First-principles data

compound, space group, case, functional, result, experimental value
MnFe2Ge3, Cmmm, (001) surface, RPBE, DFT-RPBE adsorption energy E_ads of N -0.22 eV, -
Mg3Ag6Zn, P21/m, -, r2SCAN, formation energy from the elements -0.14 eV per atom, -
B2 yttrium antimonide, -, -, r²SCAN+rVV10, formation energy from the elements -0.97 eV per atom, "YSb (NaCl type, Fm-3m): formation enthalpy = -50 kcal/mol"
ZnIn4P4S, R3m, -, r2SCAN, modulus of elasticity in shear 33 GPa; E-modulus 85 GPa, -
double perovskite lanthanum nickel manganite, P21/c, -, HSE06, average volume per atom 11.6 Å^3/atom, -
Pd8Au2Al, C2/m, (51-1) surface, RPBE, non-dissociative H2 adsorption energy with the RPBE functional -0.09 eV, -
"lead(II,IV) oxide", P42/mbc, -, QSGW, calculated electronic band gap 3.22 eV, "band gap = 2.1 eV (powder, optical)"
Cu4Al4MoO4(SO4)7, Cm, -, r²SCANh, average volume per atom 12.8 Å^3/atom, -